Calculated properties

Calculations on α-Sn (space group Fd-3m) with r²SCAN+rVV10 yield an elastic shear modulus of 25 GPa and a Young modulus of 64 GPa. In the lab, Sn (I41/amd) shows a shear modulus of 18 GPa and a Young's modulus of 44.3 GPa (298 K, commercially pure).

Calculations on CaOs2Al10 (space group Cmcm) with r2SCAN yield a formation energy per atom of -0.44 eV per atom.

With r²SCAN, from the optical spectrum, we obtain for AlC4Zr3 (space group Pm-3m) a plasma frequency of the conduction electrons of 4.54 eV.

Calculations on Cu2S3Si (space group Cmc2_1) with Boltzmann equation in r²SCAN yield a r2SCAN BTE coherent share of κ_lat at room temperature of 1.90 %, an anisotropy factor κ_lat(max)/κ_lat(min) at room temperature from the BTE with the r2SCAN meta-GGA of 1.12, a r2SCAN BTE phonon thermal conductivity κph in the direction of poorest heat conduction at room temperature of 5.76 W/(m·K), a mean fractional phonon linewidth at room temperature from r²SCAN Boltzmann transport calculations of 2.98 % and a r2SCAN direction-averaged lattice thermal conductivity κL at room temperature of 6 W/(m·K). Experiment gives Cu2S3Si (Cmc21) a thermal conductivity of 2.3 W/(m K) (high-temperature allotrope, polycrystal, 298 K).

With r²SCAN+rVV10, we obtain for the (001) surface of PaCF (space group C2/m) an E_surf of 0.51 J/m².

With r2SCAN, we obtain for PdTa2 (space group Fmmm) a V/N of 16.7 Å³ per atom.

Calculations on PdSb2Tb (space group P4/nmm) with r2SCAN yield an elastic shear modulus of 31 GPa and a Young modulus of 81 GPa.

Calculations on Cu4NiS4 (space group I-42m) with r2SCAN yield a formation energy per atom of -0.29 eV per atom.

Calculations on Mo2O12P2Sr (space group P2_1/c) with r2SCAN yield a maximum directional lattice thermal conductivity at room temperature from the Boltzmann transport equation with r2SCAN of 2.99 W/(m·K).

With optB86b-vdW, we obtain for BiSb3Te6 (space group R3m) a formation energy per atom of -0.14 eV per atom.

Calculations on the (1 0 0) face of Fe3Ga2Mn3 (space group Pmmm) with r2SCAN yield an E_surf of 1.86 J/m².

With HSE06+D3, we obtain for As4S7Si (space group P-3m1) a theoretical band gap of 0.54 eV.

Calculations on AsIn4P3 (space group Amm2) with Boltzmann equation in r²SCAN+rVV10 yield a r2SCAN BTE coherent share of κ_lat at room temperature of 0.00 %, a maximum-to-minimum directional phonon thermal conductivity ratio at room temperature from vdW-corrected r²SCAN of 1.12, a lattice thermal conductivity along the least conductive direction at room temperature (dispersion-corrected r2SCAN) of 32.59 W/(m·K), a mode-averaged phonon linewidth normalized by frequency at room temperature in r2SCAN with van der Waals corrections of 0.6 % and a direction-averaged lattice contribution to the thermal conductivity at room temperature from Boltzmann transport theory at the r2SCAN level of 33.90 W/(m·K).

Calculations on orthorhombic O12Sc2W3 with r2SCAN yield a magnetic moment per atom of 0.00 μB per atom.

With an independent-particle absorption spectrum (r²SCAN+D4, shifted to HSE06's gap), we obtain for GeTe (space group Pnma) (gap: HSE06, wavelength: 589, thickness: 500) a theoretical optical absorption edge minus bandgap of 0.64 eV, a n at 589 nm of 5.07 and a birefringence Δn at 589 nm of 1.896. In experiments on GeTe (R3m), the refractive index is 6.

With r2SCAN, we obtain for Ba6O42Ta9Ti7 (space group Cm) a formation energy per atom of -3.32 eV per atom.

Calculations on CoGeSc (space group Pnma) with PBEsol yield a bulk modulus K of 142 GPa.

Calculations on the (0 0 1) face of GeSbSe (space group Pnna) with r²SCAN+rVV10 yield an ionization potential (IP) of 5.57 eV.

Calculations on SnZnZr6 (space group Pm-3) with isotropic Eliashberg theory in r²SCAN yield a Tc obtained from the isotropic Eliashberg equations with the r²SCAN functional of 3.9 K.

With r2SCAN, we obtain for PdSi (space group P213) a r2SCAN London penetration depth λL in the clean limit, including any SOC correction of 101 nm, a r2SCAN superconducting coherence length in the clean limit, including any spin-orbit correction of 2670 nm, a product λ⟨ω²⟩ of EPC constant and mean square phonon frequency in r2SCAN, with any SOC correction of 90 meV² and an α²F-weighted log-average phonon energy from r2SCAN, including any correction for SOC of 9.5 meV.

Calculations on the (01-12) face of IO12Tl6 (space group R-3) with r2SCAN yield an E_surf of 0.67 J/m².

Calculations on Sc2AsTe (space group P63/mmc) with PBEsol yield a room-temperature resistivity of 24.6 μΩ-cm.

Calculations on Hg2S3Zn (space group Cmc2_1) (temperature: 300, mass of: Hg, mass: 24.3) with Boltzmann equation in r²SCAN+rVV10, with Hg's mass set to 24.3 yield a wave-like tunneling fraction of the lattice thermal conductivity at room temperature from the Boltzmann transport equation in r2SCAN with the mass of one element altered of 17.61 %, a 4-phonon to total scattering rate ratio τ_4ph⁻¹/τ_tot⁻¹ for heat-carrying modes with one element's mass rescaled (phonon BTE, r2SCAN, 300 K) of 36.7 %, a κ-weighted median phonon MFP at room temperature with mass substitution on one element (Boltzmann transport, r2SCAN meta-GGA) of 18.6 nm, a κL along a at room temperature (BTE, r2SCAN, one element's mass modified) of 1.86 W/(m·K), a b-axis lattice thermal conductivity at room temperature (BTE, r2SCAN) with the atomic mass of one element changed of 1.82 W/(m·K) and a κL along c at room temperature (r2SCAN BTE, mass of one atomic species changed) of 2.06 W/(m·K).

With r2SCAN, we obtain for Hf4C3 (space group C2/m) a transport spin polarisation Pt (negative for minority spin) of 0.00 %, a minimum plasma frequency over all directions of 2.97 eV, a largest principal value of the plasma frequency tensor of 4.12 eV, a ρ × λ of 20.6 10⁻¹⁶ Ω m², a ρλ along the best axis of 15.4 10⁻¹⁶ Ω m² and a resistivity–mean free path product along the least favorable axis of 28.2 10⁻¹⁶ Ω m².

Calculations on Ti3V2Ge3 (space group P63/mcm) with Meep, on r²SCAN yield a contrast of the reticle's dense line/space pattern of 95.6 % and a mask-induced best-focus difference between two pitches of 5.6 nm.

Calculations on AuSbF6 (space group R-3) with PBE0 yield a theoretical smallest direct band-gap energy Eg,dir of 3.43 eV, a theoretical density of 4.63 g/cm^3 and a formation energy ΔEcp relative to the most competing phases of 24 meV per atom.

With r2SCAN, we obtain for FeO4Zn (space group P2/c) a site magnetic moment (max.) of 2.03 μB, a saturation magnetization of 0.00 T and an energy change from FM to the most stable non-FM ordering of -5 meV per magnetic atom.

Calculations on Ba3Ga2Ge2 (space group Immm) with r2SCAN yield a room-temperature resistivity of 102.3 μΩ-cm.

Calculations on the (1 1 0) face of Ga16Hf6Rh7 (space group Fm-3m) with r2SCAN yield an E_surf of 1.48 J/m².

With PBE0, we obtain for O6Pb2TiZr (space group P4mm) a V/N of 13.8 Å³ per atom.

With r2SCAN, we obtain for Fe2CrAl (space group Fm-3m) a V/N of 12.1 Å³ per atom.

Calculations on Bi3InS6 (space group R3m) with strained cells' stresses (r²SCAN+rVV10) yield a longitudinal elastic stiffness given to AMSET of 58 GPa.